Simulation summary

Compound & Symmetry & Case & Method & Remark & Result & measured \\
\hline
MoSeTe & - & two-dimensional crystal, uniaxial strain ε$_{yy}$ = +0.75%, y in-plane and ⊥ shortest lattice vector & DFT (PBE) & - & mean distance to the nearest neighbour 2.614 Å; height between the outermost atoms 3.476 Å; shortest distance from Mo to its first shell of neighbours 2.560 Å; longest distance from Mo to its first shell of neighbours 2.729 Å; transverse strain in the plane -0.165 % & - \\
Zr$_2$SnPtSe$_8$ & - & two-dimensional crystal, uniaxial strain of -0.8% parallel to the shortest primitive vector & DFT (PBE) & - & calculated smallest direct gap 0.361 eV & - \\
In2TeSe & P4/mmm & - & MACE-MPA-0 (machine-learned potential) & - & energy of formation -0.13 eV/atom & - \\
α-sodium manganese dioxide & C2/m & - & MACE-MPA-0 (machine-learned potential) & not the ground state & volume 11.5 Å³/atom & volume 10.70 Å³/atom (diffraction) \\